Computed values

Within GGA-PBEsol, Cd1 O6 P2 (C2/m) is found to have an average volume per atom of 10.1 Å³/atom. In the lab, Cd1 O6 P2 (C2/c) shows a volume of 13.41 Å³/atom (296 K, diffraction).

ordered Hf₀.₅Ti₀.₅Ge (Pmma) (under uniaxial strain of -3.6% in the [001] direction, other dimensions fixed) was studied in PET-MAD-S 1.6 (machine-learned potential), where its strain energy Es equals 10.12 meV/atom and its σ_uniaxial (tensile > 0) equals -5.274 GPa.